Crystal	Space group	lab value	Functional	Result
Ce₂N₂Te	P-3m1	-	r2SCAN+rVV10	calculated least direct gap 0.55 eV
BaAsO₂I	Cmcm	-	HSE06	calculated least direct gap 3.93 eV
ThN₂H₂	P2₁/m	-	HSE06	calculated least direct gap 4.00 eV
HgSrO₂	R-3m	-	HSE06	calculated least direct gap 4.23 eV
MgCu₂GeO₄	C2/c	-	HSE06	calculated least direct gap 2.70 eV
PbAs₂O₆	P-31m	density 6.42 g/cm³ (288 K)	HSE06+D3	calculated least direct gap 4.40 eV; density 6.74 g/cm³; energy above competing phases -90 meV/atom
Tl₃SbS₄	I-43m	-	HSE06	calculated least direct gap 2.01 eV
ZrPbSi₂O₈	Pmma	-	HSE06	calculated least direct gap 2.97 eV
lorandite (TlAsS₂)	-	band gap 1.8 eV (lorandite)	HSE06	calculated least direct gap 2.39 eV
ZrOF	P2₁/c	-	HSE06	calculated least direct gap 0.76 eV
Al₂CO (aluminum monoxycarbide)	Pmc2₁	Al2CO (wurtzite, P63mc): density 3.09 g/cm³ (X-ray density)	HSE06+D3	calculated least direct gap 3.79 eV; density 3.16 g/cm³; energy above competing phases 101 meV/atom
Ga2MoO6	P-31m	-	r2SCAN+rVV10	calculated least direct gap 2.36 eV
AlCsSiO₄	P31c	-	HSE06	calculated least direct gap 6.46 eV
GaYBa₂Te₅	Cmc2₁	band gap 1.08 eV (powder, diffuse reflectance)	HSE06	calculated least direct gap 1.09 eV
Li₃BN₂ (lithium nitridoborate)	I4₁/amd	-	r2SCAN	calculated least direct gap 3.84 eV
K₃VO₄ (tripotassium vanadate)	Pnma	-	HSE06	calculated least direct gap 5.70 eV